Simulation summary

Q: What does DFT-LDA give for HfSc2PbO6 (P4/mmm)?
A: The calculated Eg (direct) is 0.994 eV.

As measured, CuBr (F-43m) has a volume of 23.03 Å³/atom (diffraction).
Q: What does GGA-PBEsol give for γ-CuBr?
A: The cell volume per atom is 21.7 Å^3/atom.

Q: What does DFT-LDA give for ZnHgS2 (P6_3mc)?
A: The c13 is 52.29 GPa, the c33 is 127.3 GPa, the c44 is 18.33 GPa, the polycrystalline Poisson's ratio ν (Hill average) is 0.361, the longitudinal sound speed in the polycrystalline material is 3.979 km s⁻¹ and the polycrystalline shear wave velocity is 1.855 km s⁻¹.

Task: estimate the PET-OMat-S (machine-learned potential) result for HfWO5 (Pmn21).
Answer: maximum phonon frequency at Γ (simulation cell) 919.9 cm-1

Q: What does DFT-LDA give for In4ISe2S (Cm) (at 1 GPa)?
A: The density of electronic states g(E) within roughly 0.2 eV on either side of the Fermi level is 0.428 states/eV per atom.

Task: estimate the GGA-PBEsol result for Ti2ZrPb3O9 (Pmm2) (+2% biaxial strain in the (001) plane).
Answer: cell volume per atom 13.4 Å^3/atom

Experimentally, Ta5B6 (Cmmm) has a volume of 10.61 Å³/atom (diffraction).
Task: estimate the r2SCAN meta-GGA result for Ta5B6 (Cmmm).
Answer: cell volume per atom 10.6 Å^3/atom

Q: What does DFT-LDA give for WMoTe4 (C2/m) (remark: doubtful: the k-points may have missed a band edge, or a crossing of bands)?
A: The calculated E_gap is 0.75 eV.

Q: What does GGA-PBE give for SnPbGe2 (R3m)?
A: The a is 4.466 angstrom, the unit cell dimension c is 21.88 angstrom, the density is 6.210 g/cc, the mean NN distance is 2.713 angstrom, the d_min(Pb–first shell) is 2.752 angstrom and the d_max from Pb to its first coordination shell is 2.779 angstrom.

Q: What does GGA-PBEsol give for Al2PAs (P-4m2) (P-4m2 order with 22% unlike pairs)?
A: The formation enthalpy is -0.50 eV per atom.

Q: What does GGA-PBEsol give for SnSi2O6 (C2) (+3.6% shear strain between [001] and [010])?
A: The mean NN distance is 1.662 angstrom, the d_min(Si–first shell) is 1.622 angstrom and the d_max from Si to its first coordination shell is 1.640 angstrom.

Q: What does GW (G0W0 from PBE) give for Sb2Se2Te (R3m) (remark: doubtful: the step to a band edge, which was taken from another method's bands, may not hold here)?
A: The calculated Eg (direct) is 0.245 eV.

Q: What does HSE06@PBE give for AlBN2 (P3m1) (at 5 GPa)?
A: The calculated Eg (direct) is 6.312 eV.

Task: estimate the PBE+D3(BJ) result for SnReS4 (P-6m2).
Answer: cell volume per atom 19.6 Å^3/atom

Q: What does DFT-LDA give for Zn2MgO3 (Cm) (-0.75% biaxial strain in the (001) plane)?
A: The E(ε) − E(0) is 0.911 meV atom⁻¹ and the average in-plane normal stress (+ tensile, − compressive) is -1.352 GPa.

Experimentally, unstrained Nb2AlC (MAX phase, P63/mmc) has a = 3.1, c = 13.8 Å. Experimentally, unstrained Nb2AlC (P63/mmc) has a density of 6.34 g/cm³ (polycrystal).
Task: estimate the GGA-PBE result for Nb2AlC MAX phase (P63/mmc) (-0.75% biaxial strain in the (0001) plane).
Answer: a 3.093 angstrom, unit cell dimension c 14.01 angstrom, density 6.433 g/cc, mean NN distance 2.354 angstrom, d_min(Nb–first shell) 2.180 angstrom and d_max from Nb to its first coordination shell 2.180 angstrom

Q: What does vdW-DF-cx give for Mo3W4 (Fmmm) (+1% biaxial strain in the (001) plane, other dimensions held)?
A: The density of electronic states g(E) within roughly 0.2 eV on either side of the Fermi level is 0.539 states/eV per atom.

Task: estimate the rev-vdW-DF2 result for GeGa2S4 (R-3m).
Answer: density of electronic states g(E) within roughly 0.2 eV on either side of the Fermi level 0.144 states/eV per atom

Q: What does PBE+D3(BJ) give for SnVS2Se2 (P3m1) (+1.6% biaxial strain in the (0001) plane)?
A: The a is 3.611 angstrom, the unit cell dimension c is 11.31 angstrom, the density is 5.090 g/cc, the mean NN distance is 2.534 angstrom, the d_min(Se–first shell) is 2.570 angstrom and the d_max from Se to its first coordination shell is 2.663 angstrom.

Q: What does GLLB-SC give for SnSSe (Cc) (+0.8% uniaxial strain along [010]) (remark: doubtful)?
A: The hole effective mass (harmonic mean over directions) is 0.689 m_0.

Q: What does PET-MAD-S 1.6 (machine-learned potential) give for GeHf5N8 (I-4)?
A: The cell volume per atom is 12.9 Å^3/atom.

Experiment gives CuI (P63mc) a volume of 28.51 Å³/atom (diffraction).
Task: estimate the GFN1-xTB (tight binding) result for wurtzite CuI.
Answer: cell volume per atom 29.7 Å^3/atom

Q: What does GGA-PBE give for rhombohedral GeSe (+2% biaxial strain in the (0001) plane, other dimensions held)?
A: The E(ε) − E(0) is 6.699 meV atom⁻¹ and the average in-plane normal stress (+ tensile, − compressive) is 2.217 GPa.

Task: estimate the PBE+D3(BJ) result for beta-GaS (-0.75% biaxial strain in the (0001) plane).
Answer: εzz (z normal to the (0001) plane) 0.323 %

Q: What does GGA-PBEsol give for CoRu3GeSi3 (Pm) (on the lattice of CoPt3GeSi3)?
A: The mean NN distance is 2.406 angstrom and the Ru-site bond length averaged over the 10 nearest neighbours is 2.640 angstrom.

Task: estimate the r2SCAN meta-GGA result for SnY2SiO7 (Cm).
Answer: calculated Eg (direct) 4.551 eV

Q: What does GGA-PBEsol give for Co7Mn (P4/mmm) (+3% biaxial strain in the (001) plane)?
A: The cell volume per atom is 10.9 Å^3/atom.

In the lab, GaAs0.6P0.4 (alloy, F-43m) shows a band gap of 1.91 eV (300 K).
Q: What does GGA-PBEsol give for Ga5P2As3 (R3m)?
A: The calculated E_gap is 0.82 eV.

Q: What does GGA-PBE give for Pd3Rb2Te4 (Fddd) (+1% uniaxial strain along [100])?
A: The average electron effective mass is 0.57 m_0.

Q: What does HSE06@PBE give for AlB3N3P (Pmm2) (at 1.5 GPa)?
A: The calculated Eg (direct) is 2.180 eV.

Task: estimate the MACE-MPA-0+D3(BJ) (machine-learned potential) result for SnGeSi2O8 (Pmmm) (+0.8% uniaxial strain along [010]).
Answer: cell volume per atom 9.5 Å^3/atom

Task: estimate the GGA-PBE result for Ge5C3 (P-43m) (-2% uniaxial strain along [001]).
Answer: E(ε) − E(0) 3.455 meV atom⁻¹ and tension-positive uniaxial stress -3.501 GPa